DFT results

rhombohedral In2CoNiBi2 in R3m, uniaxial [0001] strain of +0.75% by PBEsol -> cell parameter a 4.417 Å, c lattice constant 22.39 Å, density 10.08 g/cm3, average nearest-neighbor distance 2.669 Å, min. Ni–1NN distance 2.664 Å, largest Ni–ligand distance in the first coordination shell 2.963 Å
trigonal In5AlN6 in P31m by r2SCAN -> effective mass of electrons 0.07 m_0
monoclinic MgCdW2O8 in P2, uniaxial [001] strain of +3.6% by MS2 -> effective mass of electrons 3.00 m_0
anatase TiO2 in I41/amd, at 6 GPa by LDA (remark: doubtful: it includes the strain energy of another functional's geometry) -> enthalpy relative to the fluorite phase -134.9 meV atom⁻¹
B1 yttrium nitride, uniaxial [110] strain of -3% by PBEsol -> atomic volume 14.1 Å3/atom; vs expt.: unstrained YN (Fm-3m): volume 14.65 Å³/atom (diffraction)
tetragonal GeSc2Te4 in I-4m2 by PBE -> atomic volume 29.2 Å3/atom
Mg3MnO4 in C2/m, -1.5% uniaxial strain along [001] by rigid-ion Morse (force field) -> E(ε) − E(0) 1.655 meV atom⁻¹, uniaxial normal stress (compression negative) -3.591 GPa
cubic RbMgLaMoO6 in F-43m by vdW-DF-cx -> atomic volume 12.5 Å3/atom
alpha-tin monoxide in P4/nmm by PBE+D3(BJ) -> cell parameter a 3.838 Å, c lattice constant 4.747 Å, density 6.400 g/cm3, average nearest-neighbor distance 2.243 Å, min. O–1NN distance 2.243 Å, largest O–ligand distance in the first coordination shell 2.243 Å; vs expt.: a = 3.79, c = 4.83 Å (romarchite), density 6.446 g/cm³ (tetragonal, 273 K)
Pb2ZrTiO6 in P4mm, +1% uniaxial strain along [110] by CHGNet 0.3.0 (machine-learned potential) -> E(ε) − E(0) 0.484 meV atom⁻¹, uniaxial normal stress (compression negative) 1.176 GPa
hexagonal titanium in P6/mmm by MEAM (force field) -> atomic volume 17.5 Å3/atom; vs expt.: Ti (P63/mmc): volume 17.64 Å³/atom (diffraction)
rhombohedral gallium(II) sulfide in R-3m, biaxial ε_∥ = -2.4%, (0001) plane by PBE -> calculated minimum direct band gap 2.002 eV; vs expt.: GaS (3-layer polytype, R-3m): band gap 2.55 eV (film, room-temperature photoluminescence)